Calculated properties

[r²SCAN] AlF₄ (112) in I4₁/amd: ionization energy = 10.1 eV
[r²SCAN+U] Tm2V2O7 in Fd-3m: bulk modulus = 220 GPa
[r²SCAN] Sc₆WN₈ (111) in Fm3̄m: surface energy = 2.4 J/m²
[HSE06] Cs₆Mg₅RuBr₁₈ in P3̄1m: theoretical band gap with spin-orbit coupling = 3.33 eV
[r²SCAN+rVV10] Sr₂MnGeO₆ in Fm3̄m: formation energy = -2.6 eV per atom
[band alignment in G0W0 (on r²SCAN's bands)] Na3CaBiO5 in C2/m, (151) surface, against: water: ionisation energy by G0W0 = 6.58 eV, electron affinity by G0W0 = 2.93 eV, margin for making hydrogen at pH 7 by G0W0 = 1.10 eV, margin for making oxygen at pH 7 by G0W0 = 1.32 eV, limiting margin for splitting neutral water by G0W0 at the most stable face = 1.10 eV
[an estimate of Ce³⁺'s light (PBEsol ΔSCF and a learned potential's force constants, scaled to measurement)] GdSiO₃ in P2₁/c: estimated energy of Ce³⁺'s 5d-4f emission = 3.27 eV
[DD-r²SCANH with spin-orbit coupling] Li₂MgZnP₂ in I4̄2d: excess of the least direct gap over the band gap by DD-r2SCANH = 0.00 eV
[r²SCAN+rVV10] W2Se3S4 in P1, no spin: theoretical least direct gap = 1.55 eV
[r²SCAN+rVV10] Ba₅Ti₄O₁₁(O₂)₂ in C2/m: density = 5.79 g/cm³, energy above competing phases = 53 meV/atom, cohesive energy = 6.19 eV/atom
[band alignment in G0W0 (on r²SCAN's bands)] Cs₄Na₃CaSbTe₃ (201̄) in P2₁/m: ionisation energy by G0W0 = 3.78 eV, electron affinity by G0W0 at the most stable face = 0.78 eV
[r²SCAN] La₂Ni₃CuSb₄ in P4̄m2, neutral Ni vacancy, Ni-rich: formation energy = 0.2 eV
[HSE06] RbKPdTeO5 in Pmmn: theoretical band gap = 3.4 eV
[r²SCAN] MgTiGe₃O₉ in R3̄: electronic permittivity by r2SCAN = 4.53
[r²SCAN] Sr₅Ta₄O₁₅ in P3̄c1: density = 7.28 g/cm³, energy above competing phases = -15 meV/atom, cohesive energy = 6.80 eV/atom
[HSE06] rhombohedral KNbO₃ in R3m: formation energy = -2.6 eV per atom; vs experiment: KNbO3 (orthorhombic perovskite, Amm2): formation enthalpy -1336 kJ/mol (powder, 298 K, oxide melt solution calorimetry with thermochemical cycle)
[r²SCAN+rVV10] SrIn₂P₂ in P6₃/mmc: theoretical band gap = 0.8 eV
[r²SCAN] ErHfN₂ in I4₁/amd (remark: 4f moments left out): magnetic moment = 0.0 μB per atom
[HSE06] Ni₅RuAl₃Te in P4/nmm: formation energy = -0.5 eV per atom
[PBEsol] LuPa₃N₄ (112) in P4/nmm: work function = 2.5 eV
[HSEsol] Cs15NaPd8I16Cl32 in Cm: magnetic moment = 0.0 μB per atom
[r²SCAN+D4] Sc₃Bi₂N₂ in R3̄m: volume = 19 Å³ per atom
[HSE06] NiNb₆S₁₄ in R3: theoretical band gap = 0.2 eV
[r²SCAN+rVV10] LiLa4Te5 in I4: magnetic moment = 0.0 μB per atom